Simulation summary

Q: What does r2SCAN+U give for K3UF7 (I41/a)?
A: The sizes of spin moments (with spin-orbit coupling, U) is 1.56 μB and the net spin moment (with spin-orbit coupling) is 1.90 μB per formula unit.

Task: estimate the r2SCAN result for monoclinic Ir2Ca3As4 (C2/m, No. 12).
Answer: states at Fermi level with spin-orbit coupling 0.39 per eV per atom

Task: estimate the HSE06 result for Li2MgZnF6 (R3).
Answer: calculated least direct gap 8.43 eV and calculated band gap with spin-orbit coupling 8.37 eV

Task: estimate the r2SCAN result for hexagonal Zn3Co2Hf3 (P-62m, No. 189).
Answer: states at the Fermi level 0.62 per eV per atom

Task: estimate the r2SCAN result for orthorhombic FeMnB2 (Pmc21, No. 26).
Answer: magnetic moment 1.09 μB per atom
As measured, FeMnB2 (alloy, Pnma) has a saturation moment per atom of 0.6816 μB (magnetometry).

Task: estimate the r2SCAN+U result for triclinic LiNpO6P (P-1, No. 2).
Answer: electrons per atom (filled shells, Np 6d) 1.6, band centre from the valence band top (filled shells, Np 6d) -3.57 eV, electrons per atom (filled shells, Np 5f) 3.7, band centre from the valence band top (filled shells, Np 5f) -1.42 eV, electrons per atom (filled shells, P 3p) 1.0 and band centre from the valence band top (filled shells, P 3p) -4.97 eV

Task: estimate the r2SCAN+U shifted to the HSE06 gap result for Sr2MnTiO6 (Fm-3m).
Answer: direct absorption at 589 nm 0.00 per μm and efficiency of an ideal solar cell 0.5 μm thick by direct absorption 2.5 %

Task: estimate the r2SCAN result for hexagonal Ga2CuPtTi2 (P-6m2, No. 187).
Answer: unscreened plasma energy of free electrons 3.76 eV, least unscreened plasma energy over polarisations 3.04 eV, lowest plasmon 15.45 eV, sunlight absorbed by an opaque piece 47 %, daylight through a 10 nm film 25 % and width of hyperbolic range 0.00 eV

Task: estimate the HSE06 result for monoclinic Sn2CeNaBr8 (P2/m, No. 10).
Answer: sizes of the largest moments within atomic spheres (Ce) 0.99 μB

Task: estimate the r2SCAN+U+rVV10 result for Tl2MnF5·H2O (Cmcm).
Answer: electron density of states mass 4.7 m_e, effective density of conduction states at 300 K 2.6e+20 per cm³, distance to the next conduction band of its spin 2.01 eV, hole mass 2.9 m_e, hole density of states mass 10 m_e and effective density of valence states at 300 K 8.2e+20 per cm³

Task: estimate the r2SCAN result for W2NiB2 (P4/mbm).
Answer: calculated band gap 0.00 eV

Q: What does r2SCAN+rVV10 give for monoclinic CrTeSe4 (C2/m, No. 12)?
A: The magnetic moment is 0.00 μB per atom.

Q: What does r2SCAN give for monoclinic Sc6As3TeSe2 (C2/m, No. 12)?
A: The reflectance (450 nm) is 33 %, the reflectance (550 nm) is 30 %, the reflectance (633 nm) is 28 % and the reflectance (650 nm) is 27 %.

Q: What does r2SCAN give for orthorhombic VTi3C2 (Imma, No. 74)?
A: The mean Bader charge (Ti) is 1.25 e, the mean Bader charge (V) is 0.87 e and the mean Bader charge (C) is -2.31 e.

Q: What does r2SCAN give for BaIr2Al9 (P6/mmm)?
A: The states at the Fermi level is 0.13 per eV per atom.

Q: What does r2SCAN give for Ba2Cu3ScO6 (P4/mmm)?
A: The hole mass (in the ab plane) is 2.2 m_e.